DFT results

Calculations on Nb2Be2Al (P4/mbm) with DFT-r2SCAN yield an atomic volume of 13.5 Å³ per atom.
Calculations on LiTaWO6 (R3) with DFT-r2SCAN yield an atomic volume of 11.6 Å³ per atom.
With DFT-r2SCAN, we obtain for K₂Zr₂CBi₂ (I4/mmm) an atomic volume of 28.1 Å³ per atom.
With DFT-r2SCAN, we obtain for HfNbMo4 (Cmmm) (no spin) an atomic volume of 16.8 Å³ per atom.
Calculations on Pt₃CaO₆ (Cmmm) with r2SCAN+rVV10 yield an atomic volume of 11.8 Å³ per atom.
Calculations on TiCoGe (P-62m) with DFT-r2SCAN yield an atomic volume of 13.7 Å³ per atom.
Calculations on GaGeSe (P6₃mc) with r2SCAN+rVV10 yield an atomic volume of 24.0 Å³ per atom.
Calculations on Ti₂NaN₃ (Cmcm) with DFT-r2SCAN yield an atomic volume of 12.2 Å³ per atom.
With DFT-r2SCAN, we obtain for Ba2NF (Pmmn) an atomic volume of 22.9 Å³ per atom.
Measurements on ZrGeO4 (I41/a) find a volume of 10.41 Å³/atom (diffraction). Calculations on ZrGeO4 (I41/a) with DFT-r2SCAN yield an atomic volume of 10.5 Å³ per atom.
Calculations on AlBeBaI₇ (P1) with r2SCAN+rVV10 yield an atomic volume of 41.8 Å³ per atom.
With r2SCAN+rVV10, we obtain for Ti₂O₅C₂N₂ (P1̄) an atomic volume of 13.1 Å³ per atom.
Calculations on YBi2O3Cl3 (C2/m) with r2SCAN+D4 yield an atomic volume of 18.4 Å³ per atom.
Calculations on LiSiC (P3̄m1) with r2SCAN+rVV10 yield an atomic volume of 12.4 Å³ per atom.
In experiments on ScH2 (Fm-3m), the volume is 9.12 Å³/atom (diffraction). Calculations on fluorite-type ScH2 (Fm-3m) with DFT-r2SCAN yield an atomic volume of 9.0 Å³ per atom.
With DFT-r2SCAN, we obtain for PtNb (P4/mmm) an atomic volume of 16.1 Å³ per atom.
With DFT-PBE, we obtain for AlRe₂Si₂ (I4/mmm) an atomic volume of 13.6 Å³ per atom.
With r2SCAN+D4, we obtain for 2H-WTe₂ (P6₃/mmc) an atomic volume of 25.9 Å³ per atom.
With r2SCAN+rVV10, we obtain for NaHSe (P21/m) an atomic volume of 18.8 Å³ per atom.
Calculations on ThAsS (P4/nmm) with DFT-r2SCAN yield an atomic volume of 22.6 Å³ per atom.
With DFT-r2SCAN, we obtain for YLa₃Sb₂ (P4̄m2) an atomic volume of 32.7 Å³ per atom.
With DFT-r2SCAN, we obtain for SnTi₃C (Pm3̄m) an atomic volume of 15.1 Å³ per atom.
Calculations on AlYF₆ (R3̄) with DFT-r2SCAN yield an atomic volume of 14.6 Å³ per atom.
Calculations on PbPd₂Ba₂ (Immm) with DFT-r2SCAN yield an atomic volume of 28.8 Å³ per atom.
Calculations on ordered Rb₀.₅K₀.₅Au₂ (Cmcm) with r2SCAN+rVV10 yield an atomic volume of 28.1 Å³ per atom.
Calculations on GaCr₃O₈H₄ (R3m) with r2SCAN+rVV10 yield an atomic volume of 8.6 Å³ per atom.
Calculations on ThW2O8 (P-3m1) with DFT-r2SCAN yield an atomic volume of 16.8 Å³ per atom.
With DFT-r2SCAN, we obtain for Ca₂LiSi₂ (P4/mbm) an atomic volume of 23.7 Å³ per atom.
With DFT-r2SCAN, we obtain for PtNiW (Imm2) an atomic volume of 13.7 Å³ per atom.
In experiments on HfO2 (P21/c), the volume is 11.53 Å³/atom (diffraction). With DFT-r2SCAN, we obtain for m-HfO₂ an atomic volume of 11.5 Å³ per atom.
With r2SCAN+rVV10, we obtain for AgKTe (P4/nmm) an atomic volume of 29.8 Å³ per atom.
Calculations on Al₂CdSiAs₄ (I4̄2m) with r2SCAN+rVV10 yield an atomic volume of 23.1 Å³ per atom.